La$_2$Ni$_3$ (space group P2$_1$/c, #14), non-spin-polarized
functional: r2SCAN
volume: 19.0 Å³ per atom
observed: La2Ni3 (Cmce): volume 19.68 Å³/atom (diffraction)

CuMg$_2$GaTe$_4$ (space group I-42m, #121)
functional: HSE06+D3
volume: 29.1 Å³ per atom

CuAu-ordered GaSb$_{0.5}$As$_{0.5}$
functional: r²SCAN+rVV10
volume: 25.4 Å³ per atom

Ca$_8$YCr$_7$F$_{40}$ (space group P-1, #2)
functional: r²SCAN+U
volume: 14.5 Å³ per atom